Simulation summary

MgZnPb₂As₄ (I4̄, no. 82) by HISS → calculated band gap 0.44 eV
alpha-PbO2 (Pbcn), -0.5% uniaxial strain along [100] by PBEsol → calculated band gap 0.00 eV [expt.: unstrained PbO2 (β, P42/mnm): optical gap 1.7 eV]
Nb₃C₂ (R3m, no. 160), using the Zr₃C₂ cell parameters by PBEsol → calculated band gap 0.00 eV
Rb2NiBr5 (I4mm), on the lattice of Cs2NiBr5 by PBE0 (remark: doubtful: the step to a band edge, which was taken from another method's bands, may not hold here) → calculated band gap 1.83 eV
Cu₂InGaO₄ (P2/m, no. 10) by MS0 → calculated band gap 0.69 eV
TiWZn4 (P4/mmm) by HSEsol+SOC → calculated band gap 0.00 eV
Mg₂Cd₃Te₅ (R3m, no. 160) by r²SCAN → calculated band gap 1.66 eV [expt.: Cd0.6Mg0.4Te (alloy, F-43m): band gap 2.35 eV (film, 5 K)]
Ti₂CN₄ (P3̄m1, no. 164), using the Hf₂CN₄ cell parameters by QSGW → calculated band gap 2.18 eV
LiScC (F-43m), +1% uniaxial strain along [111] by PBEsol → calculated band gap 0.90 eV
CaCu2Sn2 (C2/m) by PBEsol → calculated band gap 0.00 eV
In6SbPTe4 (C2/m) by WC → calculated band gap 0.00 eV
silicon phosphide (R3̄m, no. 166), ε_biax = +1% in the (0001) plane by HSE06+D3(BJ) → calculated band gap 0.96 eV [expt.: unstrained SiP (Cmc21): band gap 1.71 eV]